Calculated properties

PET-MAD-S 1.6+D3(BJ) (machine-learned potential) run on rock-salt AlN, -2% biaxial strain in the (001) plane (remark: without LO-TO splitting) finished: ω_max(Γ) = 554 cm^-1; vs observed: AlN (F-43m): highest zone-centre phonon 646 cm⁻¹ (film, infrared spectroscopic ellipsometry)